A sheet of TiMoTe4 was studied in DFT-PBE, where its energy of formation equals -0.4 eV per atom.
Within PET-OMat-S (machine-learned potential), wurtzite aluminum nitride (P6₃mc, No. 186) (biaxial ε_∥ = +0.8%, (11-20) plane) (remark: without LO-TO splitting) is found to have a top optical phonon of 699 cm⁻¹. Experiment gives AlN (F-43m) a highest zone-centre phonon of 646 cm⁻¹ (film, infrared spectroscopic ellipsometry).
Within HSE06@PBE, HfZrGe₂O₈ (I-4, No. 82) (biaxial ε_∥ = -1%, (001) plane) is found to have a theoretical smallest direct gap of 6.208 eV.
strontium zirconium ruthenium oxide (Sr₂ZrRuO₆) (P4/mmm, No. 123) was studied in SCAN (remark: doubtful: it includes the strain energy of another functional's geometry), where its energy of formation equals -2.8 eV per atom.
Within DFT-PBE, a two-dimensional (2D) nanosheet of Ti₂Te₃S (ε_biax = -3% in plane) is found to have a density of states within about 0.2 eV of the Fermi level of 0.712 states/eV per atom.
Within AM05, potassium yttrium titanium oxide (KYTi₂O₆) (P4/mmm, No. 123) is found to have a theoretical band gap of 1.5 eV.
Within DFT (LDA), VTa2NbC4 (Pmm2) (-1.5% uniaxial strain along [100]) is found to have a volume of 10 Å³ per atom.
CdZn2SSe2 (P3m1) was studied in DFT-PBEsol, where its lattice constant a equals 4.025 Å, its lattice constant c equals 9.882 Å, its density equals 5.189 g/cm³, its mean distance to the nearest neighbour equals 2.408 Å, its shortest distance from S to its first shell of neighbours equals 2.311 Å and its longest distance from S to its first shell of neighbours equals 2.499 Å.
Ti₃C₂Si MAX phase (biaxial ε_∥ = +0.8%, (0001) plane) was studied in DFT-r2SCAN, where its theoretical band gap equals 0.0 eV. Experiment gives unstrained Ti3C2Si (P63/mmc) a band gap of 0 eV (a metal, no gap).
TiPd austenite was studied in AM05, where its density of states within about 0.2 eV of the Fermi level equals 1.492 states/eV per atom and its mean Fermi velocity equals 3.737 10⁵ m/s.
Within DFT (LDA), niobium cobalt indium sulfide (Nb₂CoInS₂) (Pm, No. 6) (ε_biax = +3% in the (001) plane, all other strains zero) is found to have a density of states within about 0.2 eV of the Fermi level of 0.546 states/eV per atom.
intermetallic TlGaBi₂ (P4/mmm, No. 123) was studied in DFT-PBE (remark: doubtful: it includes the strain energy of another functional's geometry), where its energy of formation equals 0.1 eV per atom.
yttrium aluminum nitride (Y₅Al₂N₇) (R-3m, No. 166) was studied in PET-MAD-S 1.6 (machine-learned potential), where its volume equals 13 Å³ per atom.
Within DFT-r2SCAN, Th3Si2 (P4/mbm) (on the lattice of Th3Ge2) is found to have a mean distance to the nearest neighbour of 2.921 Å and a mean distance from the Si site to its first shell of neighbours of 2.555 Å.
Pb₃WO₅BrCl (Cmcm, No. 63) (biaxial ε_∥ = -3%, (010) plane) was studied in DFT-PBE (remark: doubtful), where its mean electron mass equals 1.43 electron masses.
Within DFT-PBEsol, rubidium potassium lead iodide (RbKPb₂I₆) (P4/mmm, No. 123) is found to have a volume of 49 Å³ per atom.
MgWO₄ (magnesium tungstate) (Cmcm, No. 63) was studied in SevenNet-0 (machine-learned potential), where its bulk modulus equals 48 GPa. In experiments on MgWO4 (P2/c), the bulk modulus is 144 GPa (single crystal, high-pressure single-crystal diffraction of Macavei and Schulz).
Within DFT-PBE, NbSiC₂ (P6₃mc, No. 186) (remark: doubtful: it includes the strain energy of another functional's geometry) is found to have an energy of formation of 0.1 eV per atom.
Within DFT (LDA), calcium ruthenium zirconium oxide (CaRu₂ZrO₆) (R32, No. 155) (remark: doubtful) is found to have a volume of 11 Å³ per atom.
zirconium titanium silicide (ZrTi₃Si₄) (Pm, No. 6) (biaxial ε_∥ = +0.75%, (001) plane) was studied in DFT-PBEsol, where its longest distance from Si to its first shell of neighbours equals 2.846 Å and its strain normal to the (001) plane equals -0.640 %.
hexagonal indium nitride was studied in PBE+D3, where its bulk modulus equals 129 GPa. When InN (P63mc) is measured, the bulk modulus is 126 GPa (wurtzite).
Within DFT-PBE, β-Si3N4 (P63/m) (-1% uniaxial strain along [1-100]) is found to have a lowest optical phonon at the zone centre (negative if imaginary) of 173.2 cm⁻¹.
Within DFT-PBEsol, Ta3W2C5 (R-3m) (at 2 GPa) is found to have a volume of 11 Å³ per atom.
intermetallic KSn₂ (Fd-3m, No. 227) was studied in SevenNet-0 (machine-learned potential) (remark: without LO-TO splitting), where its top optical phonon equals 94 cm⁻¹.
Within PBE0, In₃GaSb₂As₂ (P3m1, No. 156) is found to have a theoretical band gap of 0.0 eV.
Within DFT-PBEsol, GaAlP2 (P3m1) (on the lattice of GaAlAs2) is found to have a shear modulus (Hill average) of 44.08 GPa, a Young's modulus (Hill average) of 101.9 GPa, an elastic constant C11 of 113.1 GPa, an elastic constant C12 of 22.29 GPa and an elastic constant C13 of 11.65 GPa.
TaTiCo6Al4 (Pmm2) was studied in DFT-PBE, where its volume equals 12 Å³ per atom.
Within HSE06@PBE, alpha-molybdenum trichloride (ε_biax = -3.6% in the (001) plane, all other strains zero) is found to have a net moment of 0.0 μB per atom.
Si3C2Ge (P3m1) was studied in DFT-PBE, where its density of states within about 0.2 eV of the Fermi level equals 0.222 states/eV per atom.
rock-salt CaSe (Fm-3m) (-1.2% uniaxial strain along [111]) was studied in PBE0, where its theoretical smallest direct gap equals 4.786 eV. As measured, unstrained CaSe (NaCl structure, Fm-3m) has a smallest direct gap of 4.9 eV (2 K, at X).
Within DFT-PBE, hafnium zirconium niobium oxide (Hf₂ZrNbO₈) (Pmm2, No. 25) is found to have a density of 8.280 g/cm³, a mean distance to the nearest neighbour of 2.061 Å, a lattice constant a of 3.592 Å, a lattice constant b of 3.592 Å, a lattice constant c of 10.40 Å and a mean distance from the Nb site to its 4 nearest neighbours of 2.045 Å.
Within PBE+SOC, Cd₂SeTe (P-4m2, No. 115) (biaxial ε_∥ = -2.4%, (001) plane) is found to have a lowest optical phonon at the zone centre (negative if imaginary) of 33.46 cm⁻¹.